First-principles data

| formula | space group | case | method | remark | result | experimental value |
|---|---|---|---|---|---|---|
| Cu4Zn5 | I4/mmm | +1% (001) biaxial strain | r2SCAN meta-GGA | doubtful | energy relative to the unstrained cell 0.614 meV/atom | - |
| Ba2Zn2GeSn | P-6m2 | - | TASK | - | density of states within about 0.2 eV of the Fermi level 0.153 states/eV per atom | - |
| Hf2NbGe2 | P4/mbm | - | HLE17 | - | density of states within about 0.2 eV of the Fermi level 0.488 states/eV per atom | - |
| CrGa12 | Im-3 | - | vdW-DF3-opt2 | - | density of states within about 0.4 eV of the Fermi level 0.418 states/eV per atom | - |
| C26H26Br2N2O3 | P-1 | - | rVV10 | doubtful | hole mass (harmonic mean over directions) 2.099 m_e | - |
| Zr2Sn3Se10 | C2/m | uniaxial [010] strain of -1.6% | DFT-LDA | - | volume 24.5 Å³ per atom | - |
| C10H7F2N3O | P-1 | P = 1.5 GPa | rVV10 | doubtful | mean electron mass 8.76 electron masses | - |
| ordered Si0.5Ge0.5O2 | I-4 | - | DFT (PBEsol) | - | volume 15.4 Å³ per atom | - |
| LaY2O4 | Cmcm | on the lattice of LaSc2O4 | SevenNet-0 (machine-learned potential) | - | shear modulus (Hill average) 17.54 GPa; Young's modulus (Hill average) 51.24 GPa; Poisson's ratio (Hill average) 0.460; longitudinal speed of sound in a polycrystal 5.845 km/s; transverse speed of sound in a polycrystal 1.584 km/s; elastic Debye temperature 229.3 K | - |
| Hg3Zn3Se4Te2 | P3m1 | +2% biaxial strain in the (0001) plane | B3LYP | doubtful: the k-mesh, or the interpolation on it, may be too coarse | calculated band gap 0.31 eV | - |
| NaHTe | P4/nmm | - | r²SCAN+D4 | - | volume 25.9 Å³ per atom | - |
| C6H6BFO2 | P2_1/c | +1% (010) biaxial strain | r²SCAN+D3(BJ) | - | hole mass (harmonic mean over directions) 3.739 m_e; energy relative to the unstrained cell 0.210 meV/atom; mean in-plane stress, positive in tension 0.355 GPa | - |
| FeCoNi2B4 | Pm | uniaxial [100] strain of -3% | r2SCAN meta-GGA | - | lattice constant a 3.774 Å; lattice constant b 3.007 Å; lattice constant c 5.402 Å; density 7.459 g/cm³; mean distance to the nearest neighbour 1.919 Å; shortest distance from Co to its first shell of neighbours 2.060 Å | - |
| HfV2N | Cmc2_1 | - | r2SCAN meta-GGA | - | density 9.212 g/cm³; mean distance to the nearest neighbour 1.999 Å; lattice constant a 3.097 Å; lattice constant b 14.08 Å; lattice constant c 4.867 Å; mean distance from the V site to its first shell of neighbours 1.989 Å | - |
| CO2 | P4_2/mnm | - | RPA@r²SCAN | - | energy of formation -1.38 eV per atom | - |
| TiNbO4 | I-4m2 | in the HfNbO4 lattice | DFT (PBEsol) | - | spin polarisation near the Fermi level 80.02 %; largest spin moment on one atom 0.509 μB | - |
| Ni9Al2Si | P4/mmm | P = 6 GPa | TM | - | density of states within about 0.4 eV of the Fermi level 0.886 states/eV per atom | - |
| Rb2SiH6 | Fm-3m | -1% (111) biaxial strain | DFT (PBEsol) | - | volume 13.8 Å³ per atom | - |
| C6H12N2S4 | P-1 | P = 2 GPa | rVV10 | without LO-TO splitting | top optical phonon 3133 cm⁻¹ | - |
| ordered Mg0.2Hg0.4Zn0.4Se | R3m | - | DFT (PBEsol) | - | volume 25.6 Å³ per atom | - |
| Ag3ReF7 | Cm | - | r2SCAN meta-GGA | doubtful: it includes the strain energy of another functional's geometry | energy of formation -1.66 eV per atom | - |
| Ba4CdO5 | I4/m | - | DFT (PBEsol) | - | energy of formation -2.24 eV per atom | - |
| ScSbSe3 | - | sheet, +1.6% biaxial strain in its plane | DFT-LDA | - | hole mass (harmonic mean over directions) 0.389 m_e; energy relative to the unstrained cell 4.346 meV/atom; mean in-plane stress, positive in tension 1.610 N/m | - |
| α-Si3N4 | P31c | +1.8% shear strain between [0001] and [11-20] | DFT (PBEsol) | - | calculated band gap 4.50 eV | unstrained Si3N4 (P31c): optical gap = 5.6 eV (powder, diffuse reflectance edge) |
| Si5CSn4 | R3m | +1% biaxial strain in the (11-20) plane, other dimensions held | GFN1-xTB (tight binding) | - | energy relative to the unstrained cell 2.276 meV/atom; mean in-plane stress, positive in tension 1.615 GPa | - |
| CaScSb2 | I4/mmm | - | HSE06 hybrid DFT | - | density of states within about 0.2 eV of the Fermi level 0.461 states/eV per atom | - |
| NiFe | Pm-3m | - | DFT-LDA | - | net moment 1.66 μB per atom | Fe0.5Ni0.5 (alloy, Fm-3m): saturation moment per atom = 1.56 μB (single crystal, 300 K, disordered, volume magnetization) |
| Ru8Ga | I4/mmm | - | DFT (PBEsol) | - | volume 13.5 Å³ per atom | - |
| SnMoS4 | Cm | - | r²SCAN+rVV10 | - | volume 20.6 Å³ per atom | - |
| Hf3Se2Te4 | P-3m1 | - | rVV10 | without LO-TO splitting | top optical phonon 196 cm⁻¹ | - |
| Y8Te3 | R-3m | P = 2 GPa | PET-MAD-S 1.6 (machine-learned potential) | - | volume 31.0 Å³ per atom | - |
| Ni3Co2 | C2/c | - | MACE-MPA-0 (machine-learned potential) | - | energy of formation 0.00 eV per atom | - |